First-principles data

SnGe$_{4}$Si (Imm2, No. 44), +2% biaxial strain in the (001) plane, other dimensions held | HSE06 | theoretical band gap 0.20 eV
bcc Nb | rSCAN | density of states within about 0.2 eV of the Fermi energy 1.395 states/eV per atom | average electron speed at the Fermi level 6.059 10⁵ m/s
CsLaSn$_{2}$S$_{6}$ (P4/mmm, No. 123) | PBEsol | ΔE$_{f}$ -0.92 eV per atom
ZnCuSi2 (Pmn21) | PET-OMat-S (machine-learned potential) (remark: without LO-TO splitting) | highest-frequency Γ mode without LO–TO splitting 339 cm⁻¹
YScGa$_{6}$N$_{8}$ (C2/m, No. 12) | PET-OMat-S (machine-learned potential) | ΔE$_{f}$ -0.43 eV per atom
Ti2PtSe2Te4 (P3m1), -4.5% uniaxial strain along [11-20] | rev-vdW-DF2 | atomic volume 25.0 Å³/atom
CuCrS$_{2}$ (R$\bar{3}$m, No. 166), -3% uniaxial strain along [0001] | PBEsol | net magnetization 0.00 Bohr magnetons per atom
Rb$_{2}$SeCl$_{3}$I$_{3}$ (R3m, No. 160), at 2 GPa | HSE06@PBE | theoretical smallest direct gap 1.962 eV
Zr2AlS3 (P-3m1), at 0.5 GPa | PBE | density of states within about 0.2 eV of the Fermi energy 0.336 states/eV per atom
SnZrSe$_{2}$Te$_{2}$, two-dimensional crystal | PBEsol (remark: doubtful) | density of states within about 0.2 eV of the Fermi energy 0.214 states/eV per atom
CuAu-I ordered InGaAs2 (P-4m2), +1.5% uniaxial strain along [110] | PET-MAD-S 1.6 (machine-learned potential) (remark: without LO-TO splitting) | highest-frequency Γ mode without LO–TO splitting 238 cm⁻¹
Fe$_{2}$Pt$_{3}$ (I4/mmm, No. 139) | EAM (force field) | atomic volume 13.2 Å³/atom
Ga$_{2}$AsBi (P3m1, No. 156), +2% uniaxial strain along [1-100] | PBE | a-axis lattice constant 4.359 angstrom | c lattice constant 7.092 angstrom | density ρ 6.110 g/cm^3 | average nearest-neighbor distance 2.585 angstrom | shortest Ga–neighbor distance in the first coordination shell 2.518 angstrom | longest Ga–X distance (X = first-shell neighbor) 2.785 angstrom
ScGe$_{2}$SbTe$_{5}$ (P3m1, No. 156), -1.5% biaxial strain in the (0001) plane | rev-vdW-DF2 | a-axis lattice constant 4.151 angstrom | c lattice constant 17.27 angstrom | density ρ 6.121 g/cm^3 | average nearest-neighbor distance 2.916 angstrom | shortest Te–neighbor distance in the first coordination shell 2.874 angstrom | longest Te–X distance (X = first-shell neighbor) 3.256 angstrom
IrPtCu$_{6}$ (P$\bar{6}$m2, No. 187) | PBE | atomic volume 12.8 Å³/atom
α-quartz SiO$_{2}$ (P3$_{1}$21, No. 152) | PBE | atomic volume 13.4 Å³/atom [expt.: volume 12.62 Å³/atom (diffraction)]
Sc$_{4}$AgPb (P$\bar{6}$m2, No. 187) | SevenNet-0 (machine-learned potential) | atomic volume 23.0 Å³/atom
ordered Zr$_{0.75}$Hf$_{0.25}$O$_{2}$ (Amm2, No. 38), -1.5% biaxial strain in the (001) plane | PBEsol | theoretical band gap 4.15 eV
HfTi$_{2}$VO$_{8}$ (Cmmm, No. 65), +0.8% biaxial strain in the (010) plane | PET-OMat-S (machine-learned potential) | atomic volume 11.3 Å³/atom
TaMoN$_{2}$ (P3m1, No. 156) | PBEsol | density of states within about 0.4 eV of the Fermi energy 0.367 states/eV per atom | highest Gamma-point phonon wavenumber of the calculated cell 611.3 cm⁻¹
Ga$_{3}$AlN$_{3}$P (P3m1, No. 156), +3% shear strain between [11-20] and [1-100] | PET-MAD-S 1.6 (machine-learned potential) | strain-induced change in total energy 2.766 meV per atom | σ$_{shear}$ 2.276 GPa
CaFeCO4 (Cccm) | PBE+U | a-axis lattice constant 8.907 angstrom | lattice parameter b 14.51 angstrom | c lattice constant 6.583 angstrom
rutile-type FeF$_{2}$, +1% uniaxial strain along [001] | revPBE (remark: doubtful) | highest spin magnetic moment among all atomic sites 3.539 μ_B [expt.: unstrained FeF2 (P42/mnm): ordered moment 4 μB (for Fe, 23 K)]
Cs$_{2}$LiInCl$_{6}$ (Fm$\bar{3}$m, No. 225) | PBEsol | density ρ 3.733 g/cm^3 | average nearest-neighbor distance 2.748 angstrom | a-axis lattice constant 10.22 angstrom | average distance from the In site to its 6 nearest neighbors 2.524 angstrom
HfP$_{2}$S$_{6}$ (Fdd2, No. 43), +1% biaxial strain in the (001) plane, other dimensions held | PBEsol | conduction-band effective mass 1.61 m_e
ordered AlP$_{0.5}$As$_{0.5}$ (R3m, No. 160), -1.5% uniaxial strain along [11-20] | SevenNet-l3i5+D3(BJ) (machine-learned potential) | minimum optical phonon frequency ω$_{min}$ at the Γ point (imaginary modes negative) 85.01 cm⁻¹
Hf3TiN4 (Cmmm), +1% biaxial strain in the (100) plane | MACE-MPA-0 (machine-learned potential) | strain-induced change in total energy 3.279 meV per atom | direction-averaged in-plane stress σ$_{ip}$ (positive for tension) 4.616 GPa
WMo2Si6 (C222), -4.5% uniaxial strain along [010] | PBE | atomic volume 13.2 Å³/atom
NiSi2 (Fm-3m) | PBE | a-axis lattice constant 5.443 angstrom | density ρ 4.731 g/cm^3 | average nearest-neighbor distance 2.357 angstrom | shortest Si–neighbor distance in the first coordination shell 2.357 angstrom | longest Si–X distance (X = first-shell neighbor) 2.357 angstrom [expt.: a = 5.416 Å (cubic), density 4.83 g/cm³ (cubic, 298 K)]
GaY2BN4 (Pmm2) | LDA (remark: doubtful: it includes the strain energy of another functional's geometry) | ΔE$_{f}$ -0.92 eV per atom
PbZrO$_{2}$Se (P4/mmm, No. 123), at 7.5 GPa | PBE | theoretical band gap 0.84 eV
Hf$_{2}$SC (P6$_{3}$/mmc, No. 194), on the lattice of Nb2SC | PBEsol | average nearest-neighbor distance 2.304 angstrom | average distance from the Hf site to its 3 nearest neighbors 2.225 angstrom